CoNi12Ga2Sb in #139 by r2SCAN -> site magnetic moment (max.) 2.26 μB, magnetisation μ_0M 0.43 T, magnitude of the spin polarization at the Fermi level 63 %, ferromagnetic stabilization energy relative to the lowest competing magnetic order 112 meV per magnetic atom
KYNb3Cl13 in P3 by r²SCAN+rVV10 -> mass per unit volume 3.22 g/cm3, energy relative to the most stable decomposition products 12 meV/atom, cohesive energy of the solid 4.33 eV atom⁻¹
Y8AgIn7O24 in #2, (1-10) facet by r2SCAN -> E_surf 1.15 J/m²
CsRbBa3Mo3Re2O20 in #5 by r2SCAN -> formation energy -2.45 eV atom⁻¹
LuAlO3 in #62, (100) facet, against: InP by band alignment (HSE06, as a correction to r²SCAN) (remark: about 0.6 eV less on a face of like energy) -> HSE06 valence band offset (hole barrier) from InP 2.22 eV, limiting band-offset barrier for carriers from InP at the most stable face (HSE06) 2.22 eV
ScGaO3 in #185 by r2SCAN -> mass per unit volume 4.97 g/cm3, energy relative to the most stable decomposition products -1 meV/atom, cohesive energy of the solid 6.05 eV atom⁻¹
Ti16Ru15Sb in #225 by PBEsol -> magnetization M 0.00 μB per atom
BaFe3CuAs3 in #49 by r2SCAN -> V/N 18.8 Å3/atom
NiIrSn2 in #58 by r²SCAN+rVV10 -> mass per unit volume 11.13 g/cm3, energy relative to the most stable decomposition products -8 meV/atom, cohesive energy of the solid 5.14 eV atom⁻¹, density of states at the Fermi level 0.42 per eV per atom
GeV2F12 in #148 by r²SCAN+U+rVV10 (remark: the magnetic order is undecided) -> magnetization M 0.13 μB per atom
Sc2Ti2C3 in #12 by r2SCAN -> shear modulus 108 GPa, Young's modulus 261 GPa
Cu2Au7 in P-31m, neutral Cu vacancy, Cu-rich by r2SCAN -> E_form 0.45 eV
AlMo3Si2ON8H3 in #8 by r²SCAN+D4 -> V/N 9.6 Å3/atom
Nb4WCN4 in Amm2, (015) surface by r2SCAN -> E_surf 3.05 J/m²
SrLa16Au24Al7 in #8 by r2SCAN -> magnetization M 0.00 μB per atom
Bi7Ni4AsO24 in #67 by r²SCAN+U -> formation energy -1.09 eV atom⁻¹
HgCd3In8Se16 in P-4m2 by r²SCAN+rVV10 -> V/N 26.4 Å3/atom
SrZn3S4 in #121 by r²SCAN+rVV10 -> mass per unit volume 4.10 g/cm3, cohesive energy of the solid 3.60 eV atom⁻¹
NiZn2 in #164, (01-11) facet by RPBE (remark: on (01−11), nearest to Ni) -> RPBE energy barrier for dissociative chemisorption of CO2(g) 0.94 eV, RPBE dissociative adsorption energy of CO2 (adjacent fragments) -0.27 eV
Zn24Cr7UN32 in #8 by r2SCAN -> theoretical bandgap 1.23 eV
Bi2Sn2Se5 in #11 by r²SCAN+rVV10 -> mass per unit volume 6.91 g/cm3, energy relative to the most stable decomposition products 31 meV/atom, cohesive energy of the solid 3.26 eV atom⁻¹ [measured: Bi2Sn2Se5 (orthorhombic): density = 6.7046 g/cm³ (calculated from X-ray cell)]
CaAl3 in Cmcm, (100) surface by r2SCAN -> vacuum work function 3.79 eV
WIr in #10, (001) facet by r2SCAN -> E_surf 1.65 J/m²
antifluorite Mg2Sn in Fm-3m by r2SCAN -> V/N 25.8 Å3/atom [measured: volume = 25.80 Å³/atom (diffraction)]